Calculated properties

At the r²SCAN level, GaBaGeH in P3m1 shows a volume per atom of 21.5 Å³ per atom.
According to r²SCAN, Ag2Ni in Immm (remark: doubtful) has a density of electronic states g(E) within roughly 0.2 eV on either side of the Fermi level of 0.553 states/eV per atom.
At the PBEsol level, Mg2Zn3O5 in Imm2 (-3% uniaxial strain along [100]) shows an electron effective mass of 0.24 m0.
At the PBEsol level, YInGa2N4 in I-4 shows an electron effective mass of 0.20 m0.
At the PBE+SOC level, Heusler AlRu2Ti shows a density of electronic states g(E) within roughly 0.2 eV on either side of the Fermi level of 0.871 states/eV per atom and a mean Fermi speed of 3.332 10⁵ m/s.
According to PET-OMAD-S (machine-learned potential), NiCoMoSi6 in I4mm (biaxial ε∥ = +1.5%, (001) plane) has a volume per atom of 13.8 Å³ per atom.
When Hf3N4 (I-43d) is measured, the volume is 10.75 Å³/atom (diffraction). At the PBE level, spinel Hf3N4 shows a volume per atom of 13.3 Å³ per atom.
Measurements on unstrained TaB2 (P6/mmm) find a band gap of 0 eV (metallic, no gap). At the PBE level, hexagonal TaB2 (biaxial ε∥ = +0.75%, (0001) plane) shows a calculated band gap of 0.00 eV.
According to PBE, TaNbO5 in Pm has a calculated Eg^dir of 2.401 eV.
At the PBEsol level, AlCuAg in P3m1 (at a pressure of 9 GPa) shows a density of electronic states g(E) within roughly 0.2 eV on either side of the Fermi level of 0.283 states/eV per atom and a mean Fermi speed of 9.259 10⁵ m/s.
At the AM05 level, SiZrCrN3 in P3m1 shows a net magnetic moment μ of 0.00 μ_B/atom.
According to PBE, AuPtBa2As2 in P-6m2 (biaxial ε∥ = +0.75%, (11-20) plane) has a density of electronic states g(E) within roughly 0.2 eV on either side of the Fermi level of 0.344 states/eV per atom, an energy relative to the unstrained structure of 0.830 meV per atom and an average of the two in-plane principal stresses (tension taken as positive) of 0.640 GPa.
According to LDA, TaCrTe4 in P-6m2 has a net magnetic moment μ of 0.00 μ_B/atom.
According to PBE, CoRhRuTa in Pmmm (at a pressure of 2.5 GPa) has a length of lattice vector a of 3.764 angstrom, a cell length b of 3.806 angstrom, a c-axis length of 3.847 angstrom, a density ρ of 13.37 g/cm³, an average distance from each atom to its closest neighbor of 2.677 angstrom and a d_min(Ta–first shell) of 2.677 angstrom.
At the PBEsol level, GaLiCs2Cl6 in Fm-3m shows a volume per atom of 25.2 Å³ per atom.
According to vdW-DF2, Cd4PbSe5 in Imm2 has a directionally averaged hole effective mass (harmonic mean) of 2.417 m0.
As measured, unstrained Cu12As4S13 (I-43m) has a volume of 18.24 Å³/atom (diffraction). According to PBEsol, Cu12As4S13 tennantite (biaxial ε∥ = -1%, (001) plane) has a volume per atom of 17.4 Å³ per atom.
According to PET-OMat-S (machine-learned potential), Pb3SSeTe in Imm2 has a volume per atom of 30.9 Å³ per atom.
At the WC level, TaNbCSi in R3m (at a pressure of 10 GPa) shows a density of electronic states g(E) within roughly 0.2 eV on either side of the Fermi level of 0.649 states/eV per atom and a mean Fermi speed of 4.996 10⁵ m/s.
At the MACE-MPA-0 (machine-learned potential) level, SnWS3Te in P3m1 (remark: doubtful: it includes the strain energy of another functional's geometry) shows a ΔEf of -0.18 eV/atom.
According to MACE-MPA-0 (machine-learned potential), Ga5AlP5As in Cm has a compression modulus of 73 GPa.
At the LDA level, MoTiS2Te2 in P-6m2 (biaxial ε∥ = -1.5%, (0001) plane) shows a calculated band gap of 0.00 eV.
According to PET-OMAD-S (machine-learned potential), In2NP in R3m (+1% biaxial strain in the (0001) plane) has an energy relative to the unstrained structure of 1.926 meV per atom and an average of the two in-plane principal stresses (tension taken as positive) of 1.503 GPa.
Measurements on NiCO3 (R-3c) find an ordered moment of 1.9 μB (for Ni, at 4.5 K, by neutron diffraction, on a powder). According to PBE+U, NiCO3 in R-3c (remark: not the ground state) has a maximum atom-resolved spin moment of 1.774 Bohr magnetons.
At the AM05 level, PbAuYMg in F-43m (+2% biaxial (001) strain at constant perpendicular cell length) shows an energy relative to the unstrained structure of 6.929 meV per atom and an average of the two in-plane principal stresses (tension taken as positive) of 2.560 GPa.
At the r²SCAN level, NiBaKO3 in Cmce shows a maximum atom-resolved spin moment of 1.760 Bohr magnetons.
According to PBEsol, an isolated sheet of ordered PbS0.5Se0.5 (under an in-plane biaxial strain of -0.75%) (remark: doubtful) has an IP of 4.32 eV.
At the MACE-MPA-0 (machine-learned potential) level, YBO3 in Pm-3m (remark: without LO-TO splitting) shows an ω_max(Γ) of 606 cm^-1.
According to PET-OMat-S (machine-learned potential), MnAuAs in P4/nmm (remark: not the ground state) has a ΔEf of 0.04 eV/atom.
According to MACE-MPA-0+D3(BJ) (machine-learned potential), ordered GaTe0.5Se0.5 in P-3m1 has a c44 of 13.92 GPa.
According to PBEsol, InBP2 in P3m1 (remark: without LO-TO splitting) has an ω_max(Γ) of 700 cm^-1.
At the PET-OMat-S (machine-learned potential) level, Ni2Pd2Fe3Mn in P4mm shows a Hill shear modulus of 72.34 GPa, a VRH-averaged elastic modulus E of 178.2 GPa, a c11 of 224.6 GPa, a c12 of 12.77 GPa, a c13 of 86.06 GPa and a c33 of 182.7 GPa.